Computed values

According to DFT-r2SCAN, monoclinic SnO(SO₄) (space group C2/c, #15) has a calculated bandgap of 3.74 eV.
At the DFT-r2SCAN level, rhombohedral ScNi₃Cu₂ (space group R3m, #160) shows a net magnetization of 0.00 μB per atom.
According to DFT-HSE06, monoclinic Sr₂Al₂S₅ (space group C2/c, #15) has a cell volume per atom of 24.2 Å³ per atom.
In experiments on ZnP2 (P21/c), the bulk modulus is 64.5 GPa (single crystal, ultrasonic velocities). At the DFT-r2SCAN level, β-zinc diphosphide shows a compression modulus of 76 GPa.
At the DFT-r2SCAN level, hexagonal Ta₂CP (space group P6₃/mmc, #194) shows a ΔE_f of -0.83 eV per atom.
At the DFT-r2SCAN level, Ho6Ni13Ga3 (space group R-3m) shows a crystallographic density D_x of 9.71 g/cc, an energy relative to competing phases of 10 meV/atom and a DOS at the Fermi level of 0.53 per eV per atom.
At the DFT-r2SCAN level, KTP-type KSnO(AsO₄) shows a lowest E_f (antisite pair) of 2.56 eV.
According to DFT-r2SCAN, a tetragonal Y₃Ir₄Pb₂(001) slab (space group I4/mmm, #139) has a specific surface energy of 0.17 J m-2.